SevenNet-0 (machine-learned potential) predicts that tetragonal Ba4Li3AgCu4As8 (I-42m) has a formation energy per atom of -0.7 eV/atom.
EAM (force field) predicts that tetragonal Pd2PtAl (P4/mmm) has an atomic volume of 15 Å³/atom.
PBEsol+U predicts that double perovskite In2MnNiO6 has a highest spin moment of any atom of 3.032 μB. When it is measured, the ordered moment is 3 μB (for Mn, 1.5 K, neutron powder diffraction).
DFT-LDA gives Cr-site Mn (MnCr) (site 1 of 4) in monoclinic KCr3S5 (C2/m) (site fraction 1/12) (remark: not the ground state) a cell spin magnetic moment of 37 μB and a highest spin moment of any atom of 4.013 μB.
WC predicts that neutral antisite Zr on the Ba sublattice (ZrBa) in monoclinic Ba2LaZrO6 (C2/m) (30-atom supercell) has a DOS within ~0.4 eV of EF of 0.635 states/eV per atom.
HSE predicts that the (10-10) surface plane of trigonal Mg3Ag2Ga4Al2 (P-3m1) (7.6-Å-thick slab) has a work function Φ of 4.2 eV.
HSE predicts that monoclinic Mg2Hg8S2Te7Se (Pm) (remark: doubtful: it includes the strain energy of another functional's geometry) has an energy relative to the composition-weighted average of MgHg4SSe4 and MgHg4STe4 in their R3m forms of -10.00 meV/atom.
r²SCAN predicts that O-site F (FO) (next to 2 Hf and 1 Nb) in tetragonal HfNbO4 (P-42_1m) (site fraction 1/16) has an a-axis length of 4.857 Å, a c-axis length of 6.285 Å, an average bond length at the dopant site (3 nearest neighbors) of 2.271 Å and a lattice volume change on a per-atom basis of 0.967 %.
GGA-PBEsol predicts that In-site Sn (SnIn) in orthorhombic Mg8Ag2In (Imm2) (site fraction 1/4) has a DOS within ~0.4 eV of EF of 0.334 states/eV per atom.
r²SCAN gives Cd substituting for Mg in SrMg4Y3 (P4/mmm) (1 in 16) an a-axis length of 5.518 Å, a c-axis length of 7.744 Å, an average bond length at the dopant site (14 nearest neighbors) of 3.590 Å and a lattice volume change on a per-atom basis of -0.584 %.
rev-vdW-DF2 predicts that a sheet of Sn3Se2S4 (P-1) (2 layers) (remark: doubtful) has a direction-averaged hole mass mh (harmonic mean) of 0.464 m_0.
r²SCAN gives cubic RhCo2 (Fd-3m) a DOS within ~0.4 eV of EF of 0.788 states/eV per atom, a spin polarization near EF of -69.15 % and a highest spin moment of any atom of 2.084 μB.
rev-vdW-DF2 gives Hg substituting for Bi in Bi2Si3O9 (P63/m) (1 in 4) (remark: doubtful) a cell spin magnetic moment of 0.436 μB and a highest spin moment of any atom of 0.062 μB.
DFT-LDA predicts that tetragonal Ba2TeH2 (I4/mmm) has a bulk modulus K of 40 GPa.
r2SCAN+rVV10 predicts that Ge substituting for Al in W3Mo3Al2 (R32) (1 in 8) has a DOS within ~0.4 eV of EF of 0.407 states/eV per atom.
GGA-PBEsol predicts that C-site Ge (GeC) (site 1 of 8) in monoclinic NbSi3C4 (Pm) (site fraction 1/16) has a DOS within ~0.4 eV of EF of 0.219 states/eV per atom.